Relaxed structures from a DFT study of Bi on As's site in InAs (F-43m)

They can include metastable forms and reference structures, such as a clean host or a free molecule. Learned potentials proposed many of the starting structures, and made any amorphous part.

A periodic cell (As26BiIn27), relaxed in DD-RSH-CAM with forces of up to 0.10 eV/Å left:
54
Lattice="9.1235 0 -9.1235 0 9.1235 -9.1235 9.1235 9.1235 0" pbc="T T T"
Bi 10.648 10.645 -16.728
As 13.71 13.709 -16.714
As 16.704 16.705 -16.718
As 10.635 7.584 -13.664
As 7.579 10.636 -13.662
As 13.709 10.655 -13.664
As 10.658 13.706 -13.667
As 16.729 13.687 -13.684
As 13.684 16.729 -13.685
In 6.084 6.089 -12.165
In 12.163 6.085 -12.165
In 9.127 9.132 -12.158
In 15.209 9.128 -12.162
In 12.164 12.166 -12.157
As 10.634 4.58 -10.668
As 4.586 10.638 -10.67
As 16.709 10.654 -10.665
As 10.651 16.703 -10.669
As 7.602 7.605 -10.646
As 13.687 7.599 -10.649
As 10.644 10.644 -10.639
As 7.601 13.689 -10.647
As 13.686 13.687 -10.645
In 6.081 3.043 -9.121
In 3.04 6.083 -9.12
In 9.129 6.093 -9.126
In 15.209 6.087 -9.123
In 6.088 9.131 -9.121
In 12.171 9.123 -9.127
In 9.121 12.173 -9.126
As 7.585 4.585 -7.618
As 4.584 7.582 -7.612
As 10.643 7.607 -7.606
As 7.607 10.644 -7.605
As 13.682 10.644 -7.605
As 10.645 13.681 -7.604
In 6.078 0.008 -6.082
In 3.049 3.049 -6.078
In 0.006 6.082 -6.085
In 6.086 6.086 -6.085
In 12.165 6.095 -6.085
In 9.118 9.12 -6.08
In 6.093 12.166 -6.082
In 9.034 3.136 -5.991
In 3.138 9.036 -5.985
As 4.564 4.568 -4.562
As 7.6 7.599 -4.559
As 10.644 10.641 -4.572
In 3.039 0.009 -3.044
In 6.084 3.05 -3.042
In 9.127 6.082 -3.044
In 9.131 12.162 -3.049
In 3.139 3.14 -0.089
In 9.034 9.034 -0.09

A periodic cell (As26BiIn27, charge +2, net moment 2 μB), relaxed in DD-RSH-CAM:
54
Lattice="9.1235 0 -9.1235 0 9.1235 -9.1235 9.1235 9.1235 0" pbc="T T T"
Bi 10.639 10.618 -16.738
As 13.716 13.706 -16.691
As 16.711 16.709 -16.707
As 10.62 7.584 -13.674
As 7.575 10.609 -13.66
As 10.683 13.704 -13.659
As 16.729 13.695 -13.685
As 13.69 16.725 -13.681
As 13.732 10.678 -13.642
In 6.083 6.087 -12.166
In 9.133 9.133 -12.136
In 12.165 12.162 -12.13
As 10.612 4.571 -10.668
As 4.586 10.611 -10.673
As 16.69 10.672 -10.682
As 10.662 16.709 -10.66
As 7.6 7.596 -10.648
As 13.682 7.596 -10.641
As 10.645 10.641 -10.632
As 7.607 13.683 -10.644
As 13.687 13.695 -10.643
In 9.133 6.111 -9.118
In 6.11 9.134 -9.117
In 12.165 9.125 -9.124
In 9.125 12.167 -9.124
In 15.172 12.157 -9.124
In 12.149 15.192 -9.118
As 7.583 4.569 -7.64
As 4.572 7.586 -7.63
As 10.646 7.609 -7.604
As 7.617 10.641 -7.605
As 13.671 10.64 -7.604
As 10.642 13.67 -7.606
In 6.081 6.09 -6.07
In 12.165 6.115 -6.087
In 9.126 9.125 -6.087
In 15.182 9.132 -6.094
In 6.12 12.164 -6.086
In 12.16 12.165 -6.088
In 9.132 15.192 -6.098
In 8.994 3.187 -5.929
In 3.197 9.034 -5.921
As 4.555 4.557 -4.571
As 7.61 7.594 -4.568
As 10.643 10.639 -4.577
In 12.154 9.132 -3.067
In 9.127 12.159 -3.076
In 6.083 3.07 -3.04
In 3.054 6.089 -3.043
In 9.122 6.089 -3.037
In 6.088 9.109 -3.04
In 3.191 3.188 -0.129
In 8.981 9.031 -0.146
In 6.092 6.092 -0.009
